Calculated properties

[r2SCAN+D3(BJ)] 1T-hafnium disulfide, uniaxial strain ∥ [11̄00]: +2.4%: unit-cell edge length a = 3.682 Å, unit-cell edge length c = 5.838 Å, calculated density = 5.963 g/cm³, nearest-neighbor distance averaged over all atoms = 2.535 Å, shortest bond length from Hf to its first coordination sphere = 2.535 Å, longest center-to-vertex distance in the Hf coordination polyhedron = 2.557 Å [expt.: unstrained HfS2 (1T, P-3m1): a = 3.63, c = 5.854 Å; unstrained HfS2 (P-3m1): density = 6.03 g/cm³]
[G0W0+BSE] InNbO4 [Cmmm]: binding energy of the lowest Q = 0 exciton = 0.526 eV, n_BSE(589 nm) = 2.326
[r2SCAN] Mo₂PtRh [I4/mmm]: phonon contribution to the basal-plane electrical resistivity at 300 K = 14.48 μΩ-cm, ρph(300 K) along c = 18.72 μΩ-cm, electron-phonon coupling strength λ = 0.658, electron mean free path λ (300 K) = 6.756 nm
[HSE06] BaRhSiO₆ [P312]: net magnetization = 0.33 μ_B/atom
[vdW-DF3-opt1] Hf₂Ru [I4/mmm]: V/N = 18.0 Å³/atom
[PET-OMat-S (machine-learned potential)] Ni2AuIn [P4/mmm]: ΔEf = -0.11 eV per atom
[HSE06] PbSnS₂ [R3̄m], (0001) in-plane biaxial strain of +1.5%, no out-of-plane cell relaxation (remark: doubtful): calculated electronic band gap = 0.33 eV [expt.: unstrained PbSnS2 (Pnma): optical gap = 1.05 eV]
[HSE06] Au (gold), (111) plane strained biaxially by -1.5%: calculated electronic band gap = 0.00 eV [expt.: unstrained Au (Fm-3m): band gap = 0 eV (a metal, no gap)]
[r2SCAN] cubic potassium tantalate, uniaxial strain ∥ [111]: +1%: wavenumber of the lowest-lying optical phonon at the Brillouin zone centre (negative if imaginary) = -58.59 cm⁻¹
[r2SCAN] BaMgBiF [P4/nmm]: compression modulus = 40 GPa
[PBEsol] alpha-beryllium sulfate, under an applied pressure of 1.5 GPa: unit-cell edge length a = 4.427 Å, unit-cell edge length c = 6.917 Å, calculated density = 2.574 g/cm³, nearest-neighbor distance averaged over all atoms = 1.504 Å, shortest bond length from O to its first coordination sphere = 1.481 Å, longest center-to-vertex distance in the O coordination polyhedron = 1.617 Å [expt.: BeSO4 (tetragonal, I-4) at ambient pressure: a = 4.493, c = 6.894 Å, density = 2.443 g/cm³ (298 K)]
[Stillinger-Weber (force field)] CdZn₄Se₄Te [R3m], (112̄0) plane strained biaxially by +0.8% (remark: without LO-TO splitting): ω_max(Γ) = 323 cm⁻¹